Calculations on ZrOSe (P4/nmm) with r2SCAN+rVV10 yield a calculated band gap Eg of 0.96 eV.
Calculations on W(BO3)2 (P-3) with r2SCAN+rVV10 yield a calculated band gap Eg of 3.02 eV.
With HSE, we obtain for CaZn₂P₂ (P3̄m1) a calculated band gap Eg of 1.55 eV.
Calculations on Na₂Sr₂PbO₅ (C2) with HSE yield a calculated band gap Eg of 2.80 eV.
With r2SCAN+rVV10, we obtain for LaYO2Te (P4/nmm) a calculated band gap Eg of 2.01 eV.
With r²SCAN, we obtain for La4BiO4(SO4)(OH)S2 (Cc) a calculated band gap Eg of 1.37 eV.
With HSE, we obtain for SbOBr (Pnma) a calculated band gap Eg of 3.50 eV.
Calculations on Na₂BiSbS₄ (P2/m) with HSE yield a calculated band gap Eg of 1.65 eV.
With HSE06 with spin-orbit coupling, we obtain for PdSiS (Pca2₁) a calculated band gap Eg of 0.84 eV.
Calculations on TlPb₂Br₅ (I4/mcm) with HSE06+D3 yield a calculated band gap Eg of 3.79 eV.
Calculations on YPdCu4 (F-43m) with r²SCAN yield a calculated band gap Eg of 0.00 eV.
Calculations on Ac₂IrHg (Fm3̄m) with r²SCAN yield a calculated band gap Eg of 0.00 eV.
Calculations on Hg2SiSe4 (I-4) with HSE yield a calculated band gap Eg of 1.66 eV.
With HSE, we obtain for S₄O₁₁ (P1) a calculated band gap Eg of 6.59 eV.
Calculations on LiBi(CO₃)₂ (Pmc2₁) with DD-r2SCANH with spin-orbit coupling yield a calculated band gap Eg of 6.37 eV.
With GGA-PBEsol, we obtain for Ac₃Os (P3̄m1) a calculated band gap Eg of 0.00 eV.
With r²SCAN, we obtain for KAg3O2 (Fd-3m) a calculated band gap Eg of 0.47 eV.
Calculations on ordered Rb₀.₅Na₀.₅H (P4/nmm) with r2SCAN+rVV10 yield a calculated band gap Eg of 3.24 eV.
Calculations on LiAs₃O₄Cl₂ (P2₁) with HSE yield a calculated band gap Eg of 3.69 eV.
With r²SCAN, we obtain for Y₂RuPd (Fm3̄m) a calculated band gap Eg of 0.00 eV.
Calculations on 2H-WSeS (P63mc) with HSE yield a calculated band gap Eg of 1.41 eV. Measurements on WSeS (P3m1) find an optical gap of 1.84 eV (film, 1 layer, photoluminescence band centre).
With r²SCAN, we obtain for BaMg2V2O8 (I41/acd) a calculated band gap Eg of 4.00 eV.
Calculations on Sc₆IrTe₂ (P6̄2m) with r²SCAN yield a calculated band gap Eg of 0.00 eV.
With an optimally tuned hybrid with spin-orbit coupling, we obtain for Li₂BaSnSe₄ (I4̄2m) a calculated band gap Eg of 3.27 eV. Experiment gives it a band gap of 2.18 eV (powder).